DFT results

When orthorhombic CuKF$_{4}$ [Pbcm, No. 57] is calculated with r2SCAN+rVV10, the highest magnetic moment on any atom is 1.12 Bohr magnetons, the saturation magnetization is 0.00 T and the E(lowest non-FM order) − E(FM) is -168 meV per magnetic atom. We ran r2SCAN on TlHg(NO2)3 [R3] and found that its theoretical density is 5.56 g/cc, its decomposition energy (negative if stable) is 116 meV atom⁻¹ and its E$_{coh}$ per atom is 3.40 eV atom⁻¹. When SrCa2Bi2 [P-3m1] is calculated with an optimally tuned hybrid with spin-orbit coupling, the calculated VBM–CBM gap is 1.34 eV. When rhombohedral AuCsCl$_{6}$ [R$\bar{3}$m, No. 166] is calculated with r2SCAN+rVV10, the theoretical density is 3.95 g/cc, the decomposition energy (negative if stable) is 117 meV atom⁻¹ and the E$_{coh}$ per atom is 2.40 eV atom⁻¹. When tetragonal Pd$_{2}$Re$_{2}$TaTi$_{3}$ [P4/nmm, No. 129] is calculated with PBE, the net magnetization is 0.00 Bohr magnetons per atom. When orthorhombic C$_{2}$NSCl$_{2}$F [P2$_{1}$2$_{1}$2$_{1}$, No. 19] is calculated with r2SCAN+D4, the net magnetization is 0.00 Bohr magnetons per atom. We ran r2SCAN+U fit to orders, Monte Carlo on orthorhombic Mn$_{2}$BaO$_{3}$ [Immm, No. 71] and found that its Néel temperature T$_{N}$ from a fit to the energies of magnetic orderings is 130 K. As measured, it has a Néel temperature of 184 K (from the heat capacity, on a single crystal). We ran PBE on tetragonal MnCaGe [P4/nmm, No. 129] and found that its V/N is 21.0 Å³/atom. As measured, MnCaGe (P4/nmm) has a volume of 21.68 Å³/atom (diffraction). We ran r2SCAN+rVV10 on BaCuVSe4 [Ama2] and found that its V/N is 27.2 Å³/atom. When tetragonal FeLiAs [P4/nmm, No. 129] is calculated with r2SCAN+rVV10, the theoretical density is 4.93 g/cc, the decomposition energy (negative if stable) is -56 meV atom⁻¹, the E$_{coh}$ per atom is 3.68 eV atom⁻¹ and the DOS at the Fermi level is 0.09 per eV per atom. When tetragonal BeFeMnSi [I$\bar{4}$m2, No. 119] is calculated with r2SCAN, the net magnetization is 0.63 Bohr magnetons per atom. We ran r2SCAN+D3 on tetragonal Ce$_{3}$BaO$_{4}$Cl$_{4}$ [P4mm, No. 99] and found that its theoretical density is 5.47 g/cc and its DOS at the Fermi level is 0.95 per eV per atom.